{"formula": "orthorhombic lanthanum yttriate", "case": "started as Pnma", "xc": "LDA", "remark": "doubtful: it includes the strain energy of another functional's geometry", "formation enthalpy [eV per atom]": -3.76}
{"formula": "Co₈IrTa₂Ti", "sg": "Cm, No. 8", "case": "+2% biaxial strain in the (001) plane, other dimensions held", "xc": "PBE", "⟨dNN⟩ [Å]": 2.568, "shortest Ta–neighbor distance in the first coordination shell [Å]": 2.572, "maximum distance from Ta to its first-shell neighbors [Å]": 2.677}
{"formula": "rock-salt TmAs", "sg": "Fm-3m", "xc": "PBEsol", "density ρ [g/cm^3]": 8.690, "⟨dNN⟩ [Å]": 2.856, "a [Å]": 5.712, "average distance from the As site to its 6 nearest neighbors [Å]": 2.856, "experiment": "a = 5.711 Å (diffraction)"}
{"formula": "Ga₂InScO₆", "sg": "R3, No. 146", "case": "+2.4% biaxial strain in the (0001) plane", "xc": "PBEsol", "computed lowest direct band-gap energy E_dir [eV]": 2.486}
{"formula": "MoTiSeS", "sg": "P3m1, No. 156", "xc": "PBE", "near-Fermi-level density of states (DOS, window half-width ≈ 0.2 eV) [states/eV per atom]": 0.700, "average band velocity magnitude at EF [10⁵ m/s]": 3.790}
{"formula": "Ga₈TeSe₇", "sg": "P3m1, No. 156", "case": "+1% uniaxial strain along [11-20]", "xc": "PBE+D3(BJ)", "atomic volume [Å³/atom]": 25.3}
{"formula": "Mo₃TiCN₃", "sg": "P3m1, No. 156", "case": "+3.38% shear strain between [1-100] and [0001]", "xc": "AM05", "near-Fermi-level density of states (DOS, window half-width ≈ 0.2 eV) [states/eV per atom]": 0.317}
{"formula": "Zn₂HgSeTe₂", "sg": "P3m1, No. 156", "case": "+3% biaxial strain in the (10-10) plane", "xc": "r²SCAN", "softest optical mode frequency at q = 0 (negative if unstable) [cm-1]": 27.14}
{"formula": "NbAlPbLaO₆", "sg": "F4̄3m, No. 216", "case": "+2% biaxial strain in the (111) plane", "xc": "vdW-DF-cx", "computed bandgap [eV]": 0.00}
{"formula": "Zn₃HgS₂Se₂", "sg": "Pmm2, No. 25", "xc": "PBEsol", "hole effective mass mh* harmonically averaged over directions [m0]": 0.204, "modulus of rigidity (Hill average) [GPa]": 25.46, "Hill-averaged Young's modulus [GPa]": 67.82, "νH": 0.332, "longitudinal acoustic velocity (polycrystalline average) [km s⁻¹]": 4.187}
{"formula": "MnNF", "sg": "Pmn2₁, No. 31", "case": "-1% uniaxial strain along [001]", "xc": "PBEsol", "near-Fermi-level density of states (DOS, window half-width ≈ 0.4 eV) [states/eV per atom]": 0.533, "spin polarization around the Fermi energy [%]": -32.54, "largest atomic spin magnetic moment [μ_B]": 2.926, "strain-induced change in total energy [meV atom⁻¹]": 0.297, "stress along the uniaxial loading direction (positive for tension) [GPa]": -0.737}
{"formula": "β-carborundum", "xc": "PBE", "atomic volume [Å³/atom]": 10.5, "experiment": "volume = 10.35 Å³/atom (diffraction)"}